DFT results

PET-OMat-S (machine-learned potential) gives W3Mo4 (R-3m) a volume of 16.4 Å³/atom.

CHGNet 0.3.0 (machine-learned potential) gives TeMoO6 (P4/mbm) (at 20 GPa) a volume of 12.0 Å³/atom.

As measured, unstrained YbSe (Fm-3m) has a volume of 22.67 Å³/atom (diffraction). PBE gives NaCl-type ytterbium monoselenide (biaxial ε∥ = +1%, (001) plane) a volume of 25.7 Å³/atom.

PBE+U gives Cs2Li2CrO4 (P-1) a volume of 17.5 Å³/atom.

Experiment gives NiSi (Pnma) a volume of 12.15 Å³/atom (diffraction). SCAN gives B2 nickel monosilicide a volume of 10.9 Å³/atom.

MACE-MPA-0 (machine-learned potential) gives InGa2AlSb4 (Cm) (+0.5% uniaxial strain along [100]) a volume of 31.4 Å³/atom.

rev-vdW-DF2 predicts that Sc2Ge2Te5 (P-3m1) (biaxial ε∥ = +2%, (0001) plane) has a volume of 29.3 Å³/atom.

vdW-DF-cx gives ZrTiGe2 (R-3m) a volume of 18.7 Å³/atom.

r2SCAN gives Ga3SbAs2 (P3m1) a volume of 24.8 Å³/atom.

LDA gives CdZnSeTe (R3m) a volume of 27.4 Å³/atom.

PBEsol predicts that BaAg2Ga (R-3m) (+1.5% biaxial strain in the (0001) plane) has a volume of 26.2 Å³/atom.

In experiments on HfO2 (P21/c), the volume is 11.53 Å³/atom (diffraction). PET-OMAD-S (machine-learned potential) gives hafnium oxide (P42/nmc) a volume of 10.9 Å³/atom.